BiNiF6 in R-3, #148 by PBEsol (remark: doubtful) => spin polarisation near the Fermi level 43.33 %
YScAlInN4 in P2/m, #10 by r2SCAN => formation energy -1.29 eV/atom
wurtsalt ZnZrN2 (11-20) surface in P3m1, #156, t_film = 9.8 Å by r2SCAN => surface energy 1.57 J/m2
In4Al3As6Sb in Cm, Sn substituting for In (site 1 of 4), 1 in 12 by r2SCAN (remark: doubtful) => substitution energy 1.39 eV
TaSe2 in Cm, #8 by rev-vdW-DF2 => density of states within about 0.4 eV of the Fermi level 0.561 states/eV per atom
Pt2Cu3Al2 (11-20) surface in R3m, #160, t_film = 4.1 Å by LDA => work function 4.70 eV
ordered HfTe0.5Se0.5 in Pc, #7 by r2SCAN => formation energy -0.96 eV/atom
BiGaO3 in P-1, #2, neutral vacancy on the bismuth sublattice, supercell size: 30 atoms by r2SCAN => net spin moment of the cell 3 μB, largest spin moment on one atom 0.811 μB
CoNi2, (0001) film, about 12 Å thick ({111} on the underlying cubic axes), with Fe for the outermost Ni by BLYP => density of states within about 0.2 eV of the Fermi level 1.384 states/eV per atom, spin polarisation near the Fermi level -69.60 %, largest spin moment on one atom 2.528 μB
Pt7Cu4 (010) surface in P-1, #2, t_film = 13.8 Å by r2SCAN => density of states within about 0.2 eV of the Fermi level 0.937 states/eV per atom
M'-YTaO4 in P2/c, Ir substituting for Ta, 1 in 4 by MACE-MPA-0+D3(BJ) (machine-learned potential) => substitution energy 9.06 eV
ordered Hf2CoNiSi2.5Ge1.5 in Cm, #8 by HSE06 => volume 14.4 Å³/atom
La3Au2Si4 (110) surface in C2/m, #12, t_film = 7.9 Å by LDA (remark: doubtful: it includes the strain energy of another functional's geometry) => surface energy 1.30 J/m2
Mg4AgCu (100) surface in I422, #97, t_film = 13.0 Å by EAM (force field) => surface energy 0.57 J/m2
Mg3RhAl3Si2 in P31m, neutral Mg-on-Al antisite, 54-atom cell by SCAN => density of states within about 0.4 eV of the Fermi level 0.314 states/eV per atom
Ir4CuPd3 in C222, #21 by PET-OMat-S (machine-learned potential) => volume 14.4 Å³/atom
SeO2 in Pmc21, Pb substituting for Se (site 2 of 2), 6.25% Pb by HSE06 => calculated gap between filled and empty levels 1.967 eV
Pb3CdS2Se2 (11-20) surface in R-3m, #166, t_film = 8.3 Å by HSE06 => mean distance to the nearest neighbour 2.699 Å, distance between the film's outermost nuclei 6.643 Å, shortest distance between two atoms 2.527 Å
Fe2Pt9Au in P4/mmm, #123, substitutional palladium impurity at the platinum site (site 3 of 4), substitution level 1/36 by r2SCAN => lattice constant a 3.908 Å, lattice constant c 11.82 Å, mean distance from the doped site to its 12 nearest neighbours 2.739 Å, change in volume per atom -0.058 %
Ga2O3 in Pbcn by HISS => calculated band gap 5.47 eV [lab value: Ga2O3 (C2/m): band gap 4.9 eV (direct)]
Hf5ZrC3N3 in P3m1, #156, neutral vacancy on the hafnium sublattice (site 1 of 5), supercell size: 36 atoms by EV93 => density of states within about 0.4 eV of the Fermi level 0.195 states/eV per atom
Nb3MoRu2 (100) surface in Cmmm, #65, t_film = 8.9 Å by HISS => calculated band gap 0.00 eV
ordered VMoGe1.5Si2.5 in Amm2, #38, substitutional titanium impurity at the vanadium site (next to 3 Ge and 7 Si), substitution level 1/6 by LDA (remark: doubtful: it includes the strain energy of another functional's geometry) => substitution energy -0.20 eV
beta′-TiCu4 by WC => density of states within about 0.4 eV of the Fermi level 0.560 states/eV per atom
BaPdAg2Ga4 (10-10) surface in R-3m, #166, t_film = 3.8 Å by r2SCAN (remark: doubtful) => density of states within about 0.2 eV of the Fermi level 0.455 states/eV per atom
ordered Mg0.25Cd0.75Po in I-42m, #121, substitutional silver impurity at the magnesium site, substitution level 1/4 by r2SCANh => calculated widest gap near the Fermi level 0.245 eV, largest spin moment on one atom 0.049 μB
Sr3VSi2O8 in P-3m1, neutral Sr vacancy (23-fold site), 42-atom cell by PBEsol (remark: doubtful: the cell's symmetry or starting geometry may have kept it from a lower structure) => calculated widest gap near the Fermi level 2.354 eV, calculated gap between filled and empty levels 0.000 eV
BaS3 in P21212, #18 by DD-RSH-CAM => calculated widest gap near the Fermi level 2.464 eV, calculated gap between filled and empty levels 2.464 eV [lab value: BaS3 (P-421m): band gap 2.51 eV (nanostructure, diffuse reflectance)]
MgPb2SnTe4 in P2/m, #10, substitutional antimony impurity at the lead site (site 1 of 2), substitution level 1/8 by HSE06 => calculated widest gap near the Fermi level 0.263 eV, calculated gap between filled and empty levels 0.000 eV
Zr3Nb3C2N4 in P4mm, #99, neutral vacancy on the niobium sublattice (site 2 of 3), supercell size: 48 atoms, reference: pure elements by mBEEF (remark: doubtful: it includes the strain energy of another functional's geometry) => formation energy 3.00 eV
Y2Zn4GaAl3 in P-4m2 by MVS => density of states within about 0.4 eV of the Fermi level 0.249 states/eV per atom
Cr2ZnC in R-3m by LDA => density of states within about 0.2 eV of the Fermi level 0.990 states/eV per atom, mean Fermi velocity 2.394 10⁵ m/s